Benchmark for KAlMo2O8 (P-3m1)

Lattice constant c. Calculations give 7.043 Å with DFT-PBEsol, 7.252 Å with hybrid DFT (HSE06), 7.33 Å with DFT-PBE and 7.002 Å with DFT (r2SCAN). Measurements give 7.07 Å (X-ray diffraction).

Density. Calculations give 3.42 g/cm³ with DFT (r2SCAN), 3.32 g/cm³ with PBE0, 3.209 g/cm³ with DFT-PBE, 3.51 g/cm³ with r²SCAN+rVV10, 3.4 g/cm³ with DFT-PBEsol and 3.312 g/cm³ with hybrid DFT (HSE06). Measurements give 3.4 g/cm³ (X-ray density) and 3.42 g/cm³ (directly measured density).

Lattice constant a. Calculations give 5.551 Å with hybrid DFT (HSE06), 5.609 Å with DFT-PBE, 5.559 Å with DFT-PBEsol and 5.555 Å with DFT (r2SCAN). Experiment gives 5.545 Å.

Highest zone-center phonon (calculated without LO-TO splitting). Calculations give 994.8 cm⁻¹ with DFT-PBEsol and 1016 cm⁻¹ with DFT (r2SCAN). In the lab it is 1003 cm⁻¹ (powder, 295 K, Raman spectroscopy).